At the DFT-HSE06 level, GeO4V [Cmcm] (remark: the magnetic order is undecided) shows a maximum atomic magnetic moment μ_max of 0.77 μ_B, a μ_0M of 0.00 T and an energy of the lowest non-ferromagnetic order relative to the ferromagnetic state of -1 meV per magnetic atom.
At the DFT-r2SCAN level, Co8Ni [I4/mmm] shows a maximum atomic magnetic moment μ_max of 1.97 μ_B, a μ_0M of 1.87 T, an abs((N_↑ − N_↓)/(N_↑ + N_↓)) at E_F of 63 % and an energy of the lowest non-ferromagnetic order relative to the ferromagnetic state of 201 meV per magnetic atom.
According to r2SCAN+U, LiFeB2O5 [P-1] has a maximum atomic magnetic moment μ_max of 4.01 μ_B, a μ_0M of 0.00 T and an energy of the lowest non-ferromagnetic order relative to the ferromagnetic state of -10 meV per magnetic atom.
At the DFT-r2SCAN level, AlCr4CuTe8 [F-43m] (remark: the magnetic order is undecided) shows a maximum atomic magnetic moment μ_max of 3.16 μ_B, a μ_0M of 0.00 T and an energy of the lowest non-ferromagnetic order relative to the ferromagnetic state of -1 meV per magnetic atom.
According to DFT-r2SCAN, Mn2B [P-1] (remark: the magnetic order is undecided) has a maximum atomic magnetic moment μ_max of 3.90 μ_B, a μ_0M of 0.51 T, an abs((N_↑ − N_↓)/(N_↑ + N_↓)) at E_F of 6 % and an energy of the lowest non-ferromagnetic order relative to the ferromagnetic state of -115 meV per magnetic atom.
According to DFT-r2SCAN, B4Fe4Ga [Immm] has a maximum atomic magnetic moment μ_max of 2.07 μ_B, a μ_0M of 1.05 T, an abs((N_↑ − N_↓)/(N_↑ + N_↓)) at E_F of 48 % and an energy of the lowest non-ferromagnetic order relative to the ferromagnetic state of 23 meV per magnetic atom.
At the DFT-r2SCAN level, GdGe39SbSe31Te8 [P1] (remark: the magnetic order is undecided) shows a maximum atomic magnetic moment μ_max of 7.02 μ_B, a μ_0M of 0.04 T and an energy of the lowest non-ferromagnetic order relative to the ferromagnetic state of 0.0 meV per magnetic atom.
At the DFT-r2SCAN level, FeMn2Rh4Sn [Pmmn] shows a maximum atomic magnetic moment μ_max of 3.95 μ_B, a μ_0M of 1.40 T, an abs((N_↑ − N_↓)/(N_↑ + N_↓)) at E_F of 100 % and an energy of the lowest non-ferromagnetic order relative to the ferromagnetic state of 55 meV per magnetic atom.
At the DFT-r2SCAN level, KO24Sc2Si8V4 [C2/m] shows a maximum atomic magnetic moment μ_max of 1.88 μ_B, a μ_0M of 0.00 T, an abs((N_↑ − N_↓)/(N_↑ + N_↓)) at E_F of 0.00 % and an energy of the lowest non-ferromagnetic order relative to the ferromagnetic state of -66.9 meV per magnetic atom.
According to r2SCAN+rVV10, IrO6Sr3 [Pa-3] has a maximum atomic magnetic moment μ_max of 1.19 μ_B, a μ_0M of 0.00 T and an energy of the lowest non-ferromagnetic order relative to the ferromagnetic state of -32 meV per magnetic atom.
According to r2SCAN+rVV10, Co5Ge5RbSr2 [P4/nmm] (remark: the magnetic order is undecided) has a maximum atomic magnetic moment μ_max of 0.71 μ_B, a μ_0M of 0.00 T, an abs((N_↑ − N_↓)/(N_↑ + N_↓)) at E_F of 0.00 % and an energy of the lowest non-ferromagnetic order relative to the ferromagnetic state of -2 meV per magnetic atom.
At the DFT-r2SCAN level, AlCd3Ti2 [Cmcm] shows a maximum atomic magnetic moment μ_max of 0.70 μ_B, a μ_0M of 0.00 T, an abs((N_↑ − N_↓)/(N_↑ + N_↓)) at E_F of 0.00 % and an energy of the lowest non-ferromagnetic order relative to the ferromagnetic state of -26 meV per magnetic atom.
According to DFT-r2SCAN, Cu4PbTi2 [Cmcm] has a maximum atomic magnetic moment μ_max of 0.46 μ_B, a μ_0M of 0.00 T, an abs((N_↑ − N_↓)/(N_↑ + N_↓)) at E_F of 0.00 % and an energy of the lowest non-ferromagnetic order relative to the ferromagnetic state of -5 meV per magnetic atom.
At the DFT-r2SCAN level, Ti6Co7Al16 [Fm-3m] shows a maximum atomic magnetic moment μ_max of 0.32 μ_B, a μ_0M of 0.11 T and an abs((N_↑ − N_↓)/(N_↑ + N_↓)) at E_F of 51 %.
According to DFT-r2SCAN, B4Fe3Mo [Pm] has a maximum atomic magnetic moment μ_max of 2.53 μ_B, a μ_0M of 1.15 T, an abs((N_↑ − N_↓)/(N_↑ + N_↓)) at E_F of 31 % and an energy of the lowest non-ferromagnetic order relative to the ferromagnetic state of 10 meV per magnetic atom.
At the r2SCAN+U level, HMoO2 [I4/m] shows a maximum atomic magnetic moment μ_max of 1.61 μ_B, a μ_0M of 0.00 T and an energy of the lowest non-ferromagnetic order relative to the ferromagnetic state of -29 meV per magnetic atom.
At the DFT-r2SCAN level, KMn6O18Sr5 [P6_3/mcm] shows a maximum atomic magnetic moment μ_max of 2.32 μ_B, a μ_0M of 0.00 T, an abs((N_↑ − N_↓)/(N_↑ + N_↓)) at E_F of 0.00 % and an energy of the lowest non-ferromagnetic order relative to the ferromagnetic state of -77 meV per magnetic atom.
At the r2SCAN+U level, CrGa3O6 [P2_1/m] shows a maximum atomic magnetic moment μ_max of 2.43 μ_B, a μ_0M of 0.00 T and an energy of the lowest non-ferromagnetic order relative to the ferromagnetic state of -1 meV per magnetic atom.
At the DFT-r2SCAN level, HfCoSi [Pnma] shows a maximum atomic magnetic moment μ_max of 0.81 μ_B, a μ_0M of 0.22 T, an abs((N_↑ − N_↓)/(N_↑ + N_↓)) at E_F of 16 % and an energy of the lowest non-ferromagnetic order relative to the ferromagnetic state of 16 meV per magnetic atom.
According to DFT-r2SCAN, C2NbNp [R-3m] has a maximum atomic magnetic moment μ_max of 2.46 μ_B, a μ_0M of 0.00 T, an abs((N_↑ − N_↓)/(N_↑ + N_↓)) at E_F of 0.00 % and an energy of the lowest non-ferromagnetic order relative to the ferromagnetic state of -16 meV per magnetic atom.
According to r2SCAN+rVV10, Ba6CsHfO18Ru4 [R3m] has a maximum atomic magnetic moment μ_max of 1.39 μ_B and a μ_0M of 0.00 T.
At the DFT-r2SCAN level, O4Ti2Zn [P4_12_12] shows a maximum atomic magnetic moment μ_max of 0.63 μ_B, a μ_0M of 0.00 T and an energy of the lowest non-ferromagnetic order relative to the ferromagnetic state of -12 meV per magnetic atom.
According to DFT-r2SCAN, AlFeHf [Imma] has a maximum atomic magnetic moment μ_max of 2.31 μ_B, a μ_0M of 0.35 T, an abs((N_↑ − N_↓)/(N_↑ + N_↓)) at E_F of 11 % and an energy of the lowest non-ferromagnetic order relative to the ferromagnetic state of 53 meV per magnetic atom.
According to DFT-r2SCAN, La2NiO6Ti [P2_1/c] has a maximum atomic magnetic moment μ_max of 1.63 μ_B, a μ_0M of 0.00 T and an energy of the lowest non-ferromagnetic order relative to the ferromagnetic state of -11 meV per magnetic atom. Experimentally, it has an ordered moment of 2.05 μB (for Ni, 1.5 K, neutron powder diffraction).
According to DFT-r2SCAN, AlGe8Pr12Si3 [Amm2] (remark: 4f moments left out) has a maximum atomic magnetic moment μ_max of 0.13 μ_B, a μ_0M of 0.00 T, an abs((N_↑ − N_↓)/(N_↑ + N_↓)) at E_F of 0.00 % and an energy of the lowest non-ferromagnetic order relative to the ferromagnetic state of -7 meV per magnetic atom.
According to DFT-r2SCAN, N12Zr11 [R-3m] has a maximum atomic magnetic moment μ_max of 0.13 μ_B, a μ_0M of 0.05 T and an abs((N_↑ − N_↓)/(N_↑ + N_↓)) at E_F of 30 %.
According to r2SCAN+rVV10, Cr8P8RbSr5 [Cm] has a maximum atomic magnetic moment μ_max of 2.87 μ_B, a μ_0M of 0.00 T, an abs((N_↑ − N_↓)/(N_↑ + N_↓)) at E_F of 0.00 % and an energy of the lowest non-ferromagnetic order relative to the ferromagnetic state of -187 meV per magnetic atom.
According to r2SCANh, F8Ni5O [P-1] has a maximum atomic magnetic moment μ_max of 1.75 μ_B, a μ_0M of 0.00 T and an energy of the lowest non-ferromagnetic order relative to the ferromagnetic state of -17 meV per magnetic atom.
According to DFT-r2SCAN, CoHf3Te6 [R-3] has a maximum atomic magnetic moment μ_max of 1.85 μ_B, a μ_0M of 0.00 T, an abs((N_↑ − N_↓)/(N_↑ + N_↓)) at E_F of 0.00 % and an energy of the lowest non-ferromagnetic order relative to the ferromagnetic state of -6 meV per magnetic atom.
According to DFT-r2SCAN, N15V14 [P-6m2] has a maximum atomic magnetic moment μ_max of 0.65 μ_B, a μ_0M of 0.00 T, an abs((N_↑ − N_↓)/(N_↑ + N_↓)) at E_F of 0.00 % and an energy of the lowest non-ferromagnetic order relative to the ferromagnetic state of -14 meV per magnetic atom.
According to r2SCAN+U+rVV10, Cu3O8Ta2 [P-1] has a maximum atomic magnetic moment μ_max of 0.72 μ_B, a μ_0M of 0.00 T and an energy of the lowest non-ferromagnetic order relative to the ferromagnetic state of -6 meV per magnetic atom.
At the DFT-r2SCAN level, B4CoFe3 [Pmm2] shows a maximum atomic magnetic moment μ_max of 2.02 μ_B, a μ_0M of 0.47 T, an abs((N_↑ − N_↓)/(N_↑ + N_↓)) at E_F of 22 % and an energy of the lowest non-ferromagnetic order relative to the ferromagnetic state of -7 meV per magnetic atom.